First-principles data

Crystal  Symmetry  System  Functional  Result  measured
BaGa2Te4  P4/nbm  -  DFT-HSE06  calculated minimum vertical band gap 1.290 eV  -
AlIn2N3  P-3m1, no. 164  -  r2SCAN0  calculated minimum vertical band gap 3.358 eV  -
AlAuS2  P3m1, no. 156  on the lattice of AgAlS2  DFT-HSE06  calculated minimum vertical band gap 2.383 eV  -
AgLiSe  Cmme, no. 67  on the lattice of LiAgS  AM05  calculated minimum vertical band gap 2.144 eV  -
monoclinic Ge2In2O7  -  -  r2SCAN0  calculated minimum vertical band gap 5.011 eV  band gap 4.43 eV
AlN3Sc2  Immm, no. 71  -  HSEsol  calculated minimum vertical band gap 2.788 eV  -
Ag4KRb3Se4  I4mm, no. 107  +5.4% shear strain between [001] and [110]  r2SCANh  calculated minimum vertical band gap 1.498 eV; strain-induced change in total energy 2.515 meV per atom; shearing stress 0.538 GPa  -
BaN2S2Sr4  C2/m, no. 12  -  r2SCAN+D3(BJ)  calculated minimum vertical band gap 1.283 eV  -
Al5GaN6  P3m1, no. 156  -  M06-2X  calculated minimum vertical band gap 7.806 eV  -
AgI6InNaY  R3, no. 146  +2% biaxial strain in the (0001) plane  v2-sregTM  calculated minimum vertical band gap 2.622 eV  -
SO3  P21/c  +2% biaxial strain in the (010) plane  GW (G0W0 from HSE06)  calculated minimum vertical band gap 9.827 eV  -
AgSnGaF6  P3  +3% biaxial strain in the (0001) plane  RS-DDH  calculated minimum vertical band gap 6.595 eV  -
Al2Se4Zn  P-42m, no. 111  -  DD-r2SCANH  calculated minimum vertical band gap 3.548 eV  Al2Se4Zn (I-4): band gap 3.52 eV (13 K, optical energy gap)
Sr2STe  R-3m  on the lattice of Ba2STe  TASK  calculated minimum vertical band gap 4.073 eV  -
CsLaSTe  R3m  -  r2SCANh  calculated minimum vertical band gap 2.923 eV  -
Mg4SeTe3  I-42m, no. 121  +0.8% biaxial strain in the (001) plane  DD-RSH-CAM+SOC  calculated minimum vertical band gap 3.392 eV  -
Ag2BeSe4Sn  I-4, no. 82  -  GW (G0W0 from r2SCAN)  calculated minimum vertical band gap 1.409 eV  -
Br5K3Na2  C2/m, no. 12  -  HSE12s  calculated minimum vertical band gap 5.485 eV  -
NSbTe  P21/c, no. 14  -  DD-RSH-CAM+SOC  calculated minimum vertical band gap 1.255 eV  -
Ba2GaNbO6  Fm-3m, no. 225  +1.5% biaxial strain in the (111) plane  HISS  calculated minimum vertical band gap 5.408 eV  -
ZnTe  F-43m  +3% shear strain between [001] and [110]  HLE16  calculated minimum vertical band gap 2.030 eV  unstrained ZnTe (F-43m): band gap 2.26 eV (298 K)
SSe2Sr3  P-3m1, no. 164  at 0.5 GPa  DFT-HSE06  calculated minimum vertical band gap 3.732 eV  -
Ba4Te3S  Pm-3m  -  DFT-HSE06  calculated minimum vertical band gap 2.447 eV  -
Ga2AlP3  I-4m2  +3% biaxial strain in the (001) plane  PBEsol+D3(BJ)+SOC  calculated minimum vertical band gap 1.265 eV  -
wurtzite MgTe  -  -  mBEEF  calculated minimum vertical band gap 3.445 eV  band gap 3.49 eV (β, wurtzite, direct)
Cd3SeTe5Zn3  Cm, no. 8  on the lattice of Pb3Zn3Te5Se  SCAN0  calculated minimum vertical band gap 2.141 eV  -
Al3B2P5  R3m  -  vdW-DF2  calculated minimum vertical band gap 1.568 eV  -
Mg3S4Se2Zn3  P3m1, no. 156  on the lattice of Cd3Zn3S4Se2  WC  calculated minimum vertical band gap 1.506 eV  -
Cd2MgTe4Zn  Cm, no. 8  -1.5% biaxial strain in the (010) plane  GW (G0W0 from r2SCAN)  calculated minimum vertical band gap 2.228 eV  -
CdKLiSe2  P3m1, no. 156  -  DFT-HSE06  calculated minimum vertical band gap 2.067 eV  -
Y2Sc2InN5  Immm  -  DFT-HSE06  calculated minimum vertical band gap 1.762 eV  -
CaHf2N4Sr  P4mm, no. 99  +1.6% biaxial strain in the (001) plane, other dimensions held  LC-ωPBE  calculated minimum vertical band gap 7.676 eV  -